DFT results

When Ga2HfSe2S2 (P-3m1, no. 164) is calculated with r2SCAN meta-GGA, the crystal density is 5.18 g/cc, the formation energy ΔEcp relative to the most competing phases is 6 meV per atom and the cohesive energy of the solid is 4.45 eV atom⁻¹.
When KNa3Al4Te6 (C2/m, no. 12) is calculated with r2SCAN meta-GGA, the crystal density is 3.69 g/cc, the formation energy ΔEcp relative to the most competing phases is 9 meV per atom and the cohesive energy of the solid is 3.12 eV atom⁻¹.
When Ba3WO6 (Fm-3m, no. 225) is calculated with r²SCAN+rVV10, the crystal density is 6.69 g/cc, the formation energy ΔEcp relative to the most competing phases is 117 meV per atom and the cohesive energy of the solid is 6.09 eV atom⁻¹.
Experiment gives Cd0.75Zn0.25O (alloy, Fm-3m) an optical gap of 2.8 eV. We ran HSE06 hybrid DFT on ordered Cd0.75Zn0.25O (P-43m, no. 215) and found that its calculated minimum direct energy gap is 1.22 eV, its crystal density is 6.41 g/cc and its formation energy ΔEcp relative to the most competing phases is 42 meV per atom.
We ran r2SCAN meta-GGA on MgSeO4 (Cmcm, no. 63) and found that its calculated bandgap is 4.03 eV.
When a (350)-oriented surface of Gd3SiON3H2 (Cmc21, no. 36) is calculated with r2SCAN meta-GGA, the surface energy σ is 1.06 J/m^2.
We ran r2SCAN meta-GGA on a (001)-oriented surface of IrGe (Pnma, no. 62) and found that its surface energy σ is 1.61 J/m^2.
We ran r2SCAN meta-GGA on a (01-12)-oriented surface of Mg2Ni3Cu (R-3m, no. 166) (no spin) and found that its electron work function is 4.10 eV.
We ran G0W0 from r²SCAN on RbAt (Pm-3m, no. 221) and found that its calculated Eg^G₀W₀ is 4.73 eV.
When a Mg atom occupying a Sc lattice site in Sc6WO12 (R-3, no. 148) is calculated with the study of a defect (r²SCAN, against HSE06's band edges), the formation energy of the dopant with the Fermi level at midgap is 0.55 eV.
When TiV9O25 (P1, no. 1) is calculated with r²SCAN+U, the formation energy ΔEcp relative to the most competing phases is 39 meV per atom.
When CaZr2O4 (Cmcm, no. 63) is calculated with r2SCAN meta-GGA, the crystal density is 5.38 g/cc, the formation energy ΔEcp relative to the most competing phases is 162 meV per atom, the cohesive energy of the solid is 6.78 eV atom⁻¹ and the density of states at the Fermi level is 0.31 per eV per atom.
When ordered Ba0.5Ca0.5F2 (I41/amd, no. 141) is calculated with r²SCAN+U, the crystal density is 4.26 g/cc and the formation energy ΔEcp relative to the most competing phases is 55 meV per atom.
When a H interstitial in Ag5Al25Se2S38 (C2, no. 5) is calculated with the study of a defect (r²SCAN, against HSE06's band edges), the formation energy of the defect with the Fermi level at mid-gap, under growth conditions that favour it is 1.88 eV.
We ran r2SCAN meta-GGA on Lu2(CN2)3 (R-3c, no. 167) and found that its net magnetization is 0.00 μB per atom.
We ran r2SCAN meta-GGA on a (011)-oriented surface of W2Mn4Si5 (Ibam, no. 72) (remark: on (011), N next to W, H to Mn and Si) and found that its r²SCAN barrier height ΔE‡ for dissociating adsorbed NH3 is 1.40 eV and its r2SCAN saddle-point energy for NH3 dissociation is -0.07 eV.
We ran r2SCAN meta-GGA on a (001)-oriented surface of CsKPd (Pnma, no. 62) and found that its surface energy σ is 0.21 J/m^2.
When Ag2GaBO4 (Pc) is calculated with r2SCAN meta-GGA, the net magnetization is 0.00 μB per atom.
We ran r2SCAN meta-GGA on CaLaAlHfO6 (Pc, no. 7) and found that its net magnetization is 0.00 μB per atom.
When TlBi2In3S9 (P21/m, no. 11) is calculated with HSE06+D3, the volume is 22.8 Å³ per atom.
When a (11-21)-oriented surface of CaNi2Rh3 (P6/mmm, no. 191) (no spin) is calculated with r2SCAN meta-GGA, the electron work function is 4.33 eV.
We ran r²SCAN, harmonic on CaNi5 (P6/mmm, no. 191) and found that its min. optical phonon freq. at Γ (DFT-r2SCAN, neg. if imag.) is 124 cm-1, its highest q = 0 phonon frequency from the analytic part of the r2SCAN dynamical matrix is 295 cm-1, its softest cell-doubling zone-boundary phonon in r2SCAN (imaginary frequencies given as negative) is 17 cm-1, its frequency of the most unstable phonon mode from r2SCAN (negative, or 0 if all modes are stable) is 0 cm-1, its upper limit of the r2SCAN phonon spectrum is 326 cm-1 and its first moment of the normalized r2SCAN phonon density of states is 184 cm-1.
We ran r2SCAN meta-GGA on Mg15PdHf16N32 (I-4m2, no. 119) and found that its volume is 11.2 Å³ per atom.
When a (0001)-oriented surface of Ti3Au2N2 (P-3m1, no. 164) is calculated with r2SCAN meta-GGA (remark: on (0001), next to Au), the kinetic barrier to dissociative adsorption of H2O gas with the r2SCAN meta-GGA is 1.56 eV, the r²SCAN barrier height ΔE‡ for dissociating adsorbed H2O is 1.82 eV, the r2SCAN saddle-point energy for H2O dissociation is 1.56 eV and the DFT-r2SCAN energy of side-by-side H2O dissociation products is 1.24 eV.